{"formula": "MnCoNi3", "sg": "Cm", "xc": "DFT (r2SCAN)", "total magnetic moment per atom [μ_B/atom]": 1.5}
{"formula": "cadmium diarsenide (CdAs2)", "sg": "I4_122", "case": "ε_[001] = -0.8%, uniaxial", "xc": "DFT-PBEsol", "calculated energy gap [eV]": 0.3, "experiment": "unstrained CdAs2 (I4122): band gap = 0.99 eV (300 K, optical absorption)"}
{"formula": "TaHfMoRh", "sg": "P4mm", "xc": "SCAN", "calculated energy gap [eV]": 0.0}
{"formula": "Sr3FeCu2O6", "sg": "C2/m", "case": "keeping the Ca3FeCu2O6 lattice", "xc": "HSE12s", "remark": "doubtful", "calculated energy gap [eV]": 1.0}
{"formula": "ordered Ge0.375Si0.625", "sg": "R3m", "xc": "SCAN", "remark": "doubtful: it includes the strain energy of another functional's geometry", "E_f [eV per atom]": 0.0}
{"formula": "Co2Sn3Pb", "sg": "Fmm2", "xc": "DFT (LDA)", "remark": "without LO-TO splitting", "highest optical phonon frequency at Γ [cm-1]": 214}
{"formula": "rock-salt GaN", "sg": "Fm-3m", "case": "-1% uniaxial strain along [001]", "xc": "PET-MAD-S 1.6 (machine-learned potential)", "E_strain [meV atom⁻¹]": 0.708, "uniaxial stress (+ tensile, − compressive) [GPa]": -2.424}
{"formula": "δ1-molybdenum mononitride", "case": "+2.4% [11-20]/[0001] shear strain", "xc": "DFT-PBEsol", "remark": "without LO-TO splitting", "highest optical phonon frequency at Γ [cm-1]": 543}